PBEsol gives ordered In₀.₅Al₀.₅As₀.₂₅Sb₀.₇₅ [Pmm2] (constrained to the In₂Ga₂AsSb₃ lattice) (remark: without LO-TO splitting) a highest optical phonon frequency at Γ of 324 cm-1. HSE06 predicts that Sc3C2 [P-3m1] (remark: without LO-TO splitting) has a highest optical phonon frequency at Γ of 630 cm-1. MACE-MPA-0 (machine-learned potential) gives TiAu₄ [I4/m] (+1.5% uniaxial deformation along [100]) (remark: without LO-TO splitting) a highest optical phonon frequency at Γ of 178 cm-1. HSE06 gives Ba₂Sr₂AsSbCl₂ [P2/m] (remark: without LO-TO splitting) a highest optical phonon frequency at Γ of 152 cm-1. PBEsol gives HfRuVN3 [Imm2] (remark: without LO-TO splitting) a highest optical phonon frequency at Γ of 638 cm-1. PBEsol gives ordered Ga₀.₅Al₀.₅N [R3̄m] (pressurized to 3 GPa) (remark: without LO-TO splitting) a highest optical phonon frequency at Γ of 694 cm-1. PET-OMat-S (machine-learned potential) predicts that ordered Mg₀.₂Zn₀.₈Se₀.₆Te₀.₄ [R3m] (-1% isotropic strain within the (0001) plane) (remark: without LO-TO splitting) has a highest optical phonon frequency at Γ of 312 cm-1. PET-MAD-S 1.6 (machine-learned potential) predicts that SnS2 [Pbca] (on the lattice of ZrS2) (remark: without LO-TO splitting) has a highest optical phonon frequency at Γ of 371 cm-1. Experimentally, unstrained SnS2 (P-3m1) has a highest zone-centre phonon of 339 cm⁻¹ (single crystal, room-temperature far-infrared reflectivity). PBEsol predicts that Ca₃Sn₂PbTe₆ [C2/m] (-0.5% isotropic strain within the (001) plane) (remark: without LO-TO splitting) has a highest optical phonon frequency at Γ of 171 cm-1. PBEsol gives Sr2AuCoSi2 [P-4m2] (remark: not the ground state; without LO-TO splitting) a highest optical phonon frequency at Γ of 341 cm-1. HSE06 gives La3LuAu4O4 [I4mm] (remark: without LO-TO splitting) a highest optical phonon frequency at Γ of 566 cm-1. PET-OMAD-S (machine-learned potential) predicts that V₂Al₃ [C2/m] (remark: without LO-TO splitting) has a highest optical phonon frequency at Γ of 371 cm-1. HSE06 gives CuAlTe2 [R3m] (+3% uniaxial strain along [1-100]) (remark: without LO-TO splitting) a highest optical phonon frequency at Γ of 381 cm-1. PET-MAD-S 1.6 (machine-learned potential) predicts that C15 TiCo₂ [Fd3̄m] (+2% isotropic strain within the (110) plane) (remark: without LO-TO splitting) has a highest optical phonon frequency at Γ of 382 cm-1. PBEsol gives 27R-SiC [R3m] (+1.6% isotropic strain within the (0001) plane) (remark: without LO-TO splitting) a highest optical phonon frequency at Γ of 925 cm-1. Experimentally, unstrained SiC (3-layer polytype, F-43m) has a highest zone-centre phonon of 795 cm⁻¹ (Raman). HSE06 gives MgAl₂HfO₆ [R3] (remark: without LO-TO splitting) a highest optical phonon frequency at Γ of 723 cm-1. HSE06 gives BaNa₂Y [P4/mmm] (constrained to the BaCa₂Y lattice) (remark: without LO-TO splitting) a highest optical phonon frequency at Γ of 137 cm-1. HSE06 gives BaZnGe [P6₃/mmc] (+1.6% isotropic strain within the (0001) plane) (remark: without LO-TO splitting) a highest optical phonon frequency at Γ of 178 cm-1. MEAM (force field) gives Si3C2 [Cm] (-1.6% biaxial strain in the (001) plane) (remark: doubtful: it relaxed to a cell whose proportions differ from the given one's by over 8%; without LO-TO splitting) a highest optical phonon frequency at Γ of 1548 cm-1. r2SCAN predicts that MgAl₂SnO₆ [R3] (+1.5% biaxial strain parallel to (0001), zero out-of-plane strain) (remark: without LO-TO splitting) has a highest optical phonon frequency at Γ of 685 cm-1. PBEsol predicts that LuCoC₂ [Amm2] ([001], [010] shear strain component = +2.25%) (remark: doubtful: the differences between the cells may be largely numerical noise or rounding; without LO-TO splitting) has a highest optical phonon frequency at Γ of 1325 cm-1. PET-OMat-S (machine-learned potential) predicts that K₄CdBi₂ [R3̄m] (remark: without LO-TO splitting) has a highest optical phonon frequency at Γ of 178 cm-1. HSE06 gives La₄O [Pm3̄m] (-2.4% biaxial strain parallel to (110), zero out-of-plane strain) (remark: without LO-TO splitting) a highest optical phonon frequency at Γ of 280 cm-1. PBEsol gives Ga₂AlAs₃ [P3m1] (pressurized to 4 GPa) (remark: without LO-TO splitting) a highest optical phonon frequency at Γ of 386 cm-1. vdW-DF2 gives AuInGa2 [P4/mmm] (remark: doubtful: it relaxed to a cell whose proportions differ from the given one's by over 8%; without LO-TO splitting) a highest optical phonon frequency at Γ of 96 cm-1. PBEsol gives FePt [P4/nmm] (remark: without LO-TO splitting) a highest optical phonon frequency at Γ of 294 cm-1. HSE06 predicts that Co₂NiAl₂ [R3m] (remark: doubtful; without LO-TO splitting) has a highest optical phonon frequency at Γ of 343 cm-1. PBEsol predicts that YInO₃ [Pna2₁] (remark: without LO-TO splitting) has a highest optical phonon frequency at Γ of 575 cm-1. Measurements on YInO3 (P63cm) find a highest zone-centre phonon of 611 cm⁻¹ (powder, 295 K, Raman). r2SCAN predicts that ZrO₂ [C2/m] (constrained to the TiO₂ lattice) (remark: without LO-TO splitting) has a highest optical phonon frequency at Γ of 1016 cm-1. Measurements on unstrained ZrO2 (monoclinic, P21/c) find a highest zone-centre phonon of 753 cm⁻¹ (powder, Raman spectroscopy). PBEsol gives LiCu₃TiTe₄ [P4̄3m] (+4.5% biaxial strain parallel to (111), zero out-of-plane strain) (remark: without LO-TO splitting) a highest optical phonon frequency at Γ of 286 cm-1. r2SCAN predicts that PbZn₄SeTe₄ [R3m] (constrained to the CdZn₄SeTe₄ lattice) (remark: without LO-TO splitting) has a highest optical phonon frequency at Γ of 229 cm-1. MACE-MPA-0 (machine-learned potential) predicts that TiCoAl [I4mm] (remark: without LO-TO splitting) has a highest optical phonon frequency at Γ of 295 cm-1.